Simulation summary

Within PBE, a sheet of LaZrBr2 (+2.4% biaxial strain in its plane) is found to have a mean nearest-neighbour (NN) spacing of 2.945 Å, an out-of-plane distance between the outermost atoms of 6.568 Å, a shortest Br–neighbor distance in the first coordination shell of 2.836 Å and a first-shell Br bond distance (max.) of 3.054 Å.
Cr3O6Ti in No. 146 was studied in PBEsol, where its net spin moment equals 0.20 μ_B/atom.
Within PET-OMat-S (machine-learned potential), hexagonal diamond Sn in P63/mmc (-1% biaxial strain in the (11-20) plane) is found to have a lowest zone-center optical phonon frequency (negative if imaginary) of 29.32 cm^-1.
cubic HfO3Sr in No. 221 (+1.6% uniaxial strain along [110]) was studied in LDA, where its calculated band gap equals 3.49 eV. In experiments on unstrained HfO3Sr (cubic perovskite, Pm-3m), the band gap is 6.1 eV.
Within PBEsol, Pb2Pd in No. 140 (at 1.5 GPa) is found to have an electronic density of states near the Fermi level (within about 0.2 eV) of 0.481 states/eV per atom and a Tm of 842.9 K. Measurements on Pb2Pd (I4/mcm) at ambient pressure find a melting point of 735 K.
Within PW91, MoO6W in No. 65 (remark: doubtful: it includes the strain energy of another functional's geometry) is found to have a formation enthalpy of -2.04 eV atom⁻¹.
Within MACE-MPA-0 (machine-learned potential), AlN5Sc4 in No. 71 (+1.5% biaxial strain in the (001) plane) is found to have a volume per atom of 11.2 Å³/atom.
GaMn3N in No. 221 (+5.4% shear strain between [110] and [001]) was studied in PBE, where its mean nearest-neighbour (NN) spacing equals 2.033 Å, its shortest Mn–neighbor distance in the first coordination shell equals 1.887 Å and its first-shell Mn bond distance (max.) equals 1.887 Å.
Within PBEsol+D3(BJ), Cd4S3Se in No. 215 is found to have a hole eff. mass (directional harmonic avg.) of 0.232 m₀.
LaNb2O8Y in No. 5 was studied in MACE-MPA-0 (machine-learned potential), where its GH equals 47.63 GPa and its isotropic Young's modulus in the Voigt–Reuss–Hill (VRH) scheme equals 126.3 GPa.
Within MACE-MPA-0 (machine-learned potential), Co5Pd3 in No. 187 (+0.5% uniaxial strain along [0001]) is found to have a strain energy Es of 0.251 meV/atom and a longitudinal stress in uniaxial tension (+) or compression (−) of 1.255 GPa.
CoSi in No. 225 was studied in RPBE, where its electronic density of states near the Fermi level (within about 0.2 eV) equals 0.756 states/eV per atom and its average Fermi velocity equals 4.284 10⁵ m/s.